Calculated properties

Al2 As3 Ga1 In1 Sb1 (010) [Cm], slab thickness = 8.3 Å / PBE0@PBE / calculated bandgap energy 2.31 eV
alpha-quartz-type beryllium fluoride (0001), slab thickness = 8.7 Å / PBE0@PBE / calculated min. direct gap 10.24 eV
Al1 Ga1 Sc2 Se6 [R3] / PBEsol / ΔH_f -1.09 eV/atom
Al6P2As3Sb [Cm], (010) surface, 18.2 Å film / PW91 / VBM depth below vacuum 5.08 eV
Bi3 Pt2 Sb1 [R-3] / PET-MAD-S 1.6 (machine-learned potential) / bulk modulus 94 GPa
Al3 As1 Ga1 Sb3 [Pm] / PET-MAD-S 1.6 (machine-learned potential) / polycrystalline P-wave velocity 4.644 km/s / transverse sound velocity v_t of the polycrystalline aggregate 2.623 km/s / θ_D from elastic constants 287.2 K
C2 Mo1 Si1 [P-4m2], substitutional boron impurity at the carbon site (B_C), dopant: B, 25% / TPSS / density of electronic states g(E) within roughly 0.4 eV on either side of the Fermi level 0.562 states/eV per atom
B6 Mg2 Y1 [P2/m], substitutional lutetium impurity at the yttrium site (Lu_Y), 1 of 4 replaced / optB88-vdW (remark: doubtful: it includes the strain energy of another functional's geometry) / substitutional energy -0.38 eV
In2 Sb2 Se1 Te5 (010) [Cm], slab thickness = 8.5 Å / PBE / E_vac − E_CBM 3.96 eV
yttrium oxytelluride (100) [I4/mmm], slab thickness = 3.9 Å / HSE06 / E_vac − E_CBM 2.94 eV
ε-AuSn2 (100), slab thickness = 3.5 Å / PBE / surface energy γ 0.44 J/m²
Cd1 Mo1 O6 Te1 [P-421m] / PBE+D3(BJ) / unit cell dimension a 5.298 Å / lattice parameter c 9.077 Å; vs observed: a = 5.284, c = 9.059 Å (powder X-ray diffraction)
Ga4 N1 P3 [P-4m2], neutral missing phosphorus atom (v_P) (site 1 of 2), calculated in a cell of 32 atoms / r²SCAN / avg. 1NN radial relaxation around the defect (+ outward, − inward) -0.111 Å / displacement d_max of the most displaced host atom 0.112 Å
MnP, (100) film, about 8 Å thick / LDA / density of electronic states g(E) within roughly 0.2 eV on either side of the Fermi level 0.885 states/eV per atom / spin polarisation of the electronic states near the Fermi level -9.04 % / largest atomic spin magnetic moment 2.433 μB
As7 Ga4 In4 P1 [Pm] / r²SCAN / CBM effective mass 0.03 m₀
Ge2 N8 Si1 Sn1 Zn4 [P1] / MACE-MPA-0 (machine-learned potential) / bulk modulus 163 GPa
Ge1 O8 Si1 Zr2 [P-4m2], neutral germanium on the zirconium site (Ge_Zr), supercell size: 24 atoms, reference: pure elements / PBEsol (remark: doubtful) / energy of formation 6.00 eV
Bi4PO4Cl [C2/m], (010) surface, 7.8 Å film / PBE / E_vac − E_CBM 3.44 eV
nickel gallium sulfide, neutral missing gallium atom (v_Ga) in a sheet, calculated in a cell of 28 atoms / PBE / net spin magnetic moment per cell 5 μB / largest atomic spin magnetic moment 1.009 μB
ordered AlP0.5As0.5 [R-3m], neutral aluminum on the phosphorus site (Al_P), supercell size: 52 atoms, reference: pure elements / LDA (remark: doubtful: it includes the strain energy of another functional's geometry) / energy of formation 1.61 eV
Ag2 Al3 (001) [C2/m], slab thickness = 15.0 Å / PBE / density of electronic states g(E) within roughly 0.2 eV on either side of the Fermi level 0.403 states/eV per atom
silver indium sulfide (010) [Pna21], slab thickness = 8.2 Å / r²SCAN+rVV10 / VBM depth below vacuum 6.13 eV
Hg3 Mg2 S1 Te4 [Cm], neutral missing magnesium atom (v_Mg) (next to 4 Te), calculated in a cell of 30 atoms / r²SCAN (remark: doubtful) / net spin magnetic moment per cell 0.500 μB / largest atomic spin magnetic moment 0.061 μB
CuAl2-type chromium diantimonide (101), slab thickness = 4.2 Å / PBEsol / surface energy γ 0.68 J/m²